Computed values

According to revTPSS, Al3BP4 [R3m] has a cell volume per atom of 18 A^3/atom.

According to DFT (PBEsol), ZnHg2SSe2 [P3m1] (at 6 GPa) has a cell volume per atom of 19 A^3/atom.

Measurements on TiO2 (I41/amd) find a volume of 12.01 Å³/atom (diffraction). According to MS0, anatase TiO2 [I41/amd] has a cell volume per atom of 12 A^3/atom.

According to DFT (r2SCAN), CaLa2O4 [Fd-3m] has a cell volume per atom of 19 A^3/atom.

According to r2SCAN+D3(BJ), C3H5AuClN [P2_1/m] (at 4 GPa) has a cell volume per atom of 10 A^3/atom.

At the GAM level, BaSrCrNbO6 [F-43m] (spins ferromagnetic) shows a cell volume per atom of 13 A^3/atom.

At the DFT (r2SCAN) level, NiCu10Al3 [P3m1] (at 8 GPa) shows a cell volume per atom of 12 A^3/atom.

According to MACE-MPA-0 (machine-learned potential), FeCu7 [Fm-3m] has a cell volume per atom of 12 A^3/atom.

At the SevenNet-l3i5+D3(BJ) (machine-learned potential) level, CaSn2ZnO4 [Imm2] shows a cell volume per atom of 17 A^3/atom.

At the DFT (PBEsol) level, Y3LuS4Te2 [P-1] (P-1 site ordering, fraction of unlike pairs = 36%) shows a cell volume per atom of 29 A^3/atom.

According to hybrid DFT (HSE06), CsTlIn2ICl3 [P1] (P1 order with 45% unlike pairs) has a cell volume per atom of 39 A^3/atom.

According to PET-OMat-S (machine-learned potential), Ba2SrLu4O9 [R32] has a cell volume per atom of 16 A^3/atom.

According to rVV10, Al2TeSe4 [C2/m] has a cell volume per atom of 27 A^3/atom.

At the DFT (r2SCAN) level, Zn2Cd4Se3Te3 [Cm] shows a cell volume per atom of 30 A^3/atom.

According to DFT (PBEsol), Zn2RhAl3 [R-3m] (at 10 GPa) has a cell volume per atom of 14 A^3/atom.

At the DFT (r2SCAN) level, Pb4Sn3S6Se [Cm] (-1% uniaxial strain along [010]) shows a cell volume per atom of 26 A^3/atom.